Computed values

With r2SCAN+rVV10, we obtain for orthorhombic Y2SnSb (Cmcm) a mean Bader effective charge Q_B of Y of 1.63 e, a mean Bader effective charge Q_B of Sn of -1.46 e and a mean Bader effective charge Q_B of Sb of -1.81 e.
Calculations on C6H6N2O4 (Pc) with r2SCAN+rVV10 yield a density-of-states mass of conduction electrons of 13 m₀, an electron effective density of states (Nc) at 300 K of 1.2e+21 cm^-3, an energy separation to the next conduction band of 0.00 eV, an effective mass (holes) of 10 m₀, a hole DOS effective mass of 10 m₀ and a VB effective density of states at 300 K of 8.4e+20 cm^-3.
Calculations on gamma-S with r2SCAN+rVV10 yield a volume of 25.5 Å^3/atom. When it is measured, the volume is 26.34 Å³/atom (diffraction).
With r2SCAN+rVV10 shifted to the HSE06 gap, we obtain for C2H8Li2N8O8 (C2/c) a calculated absorption threshold measured from the band-gap energy of 0.09 eV, a photon energy at which the direct absorption coefficient reaches 10 μm⁻¹ of 3.12 eV, an optical absorption coefficient for vertical transitions at a wavelength of 589 nm of 0.00 per μm and a η_max of an ideal 0.5 μm thick solar cell (direct transitions only) of 12.5 %.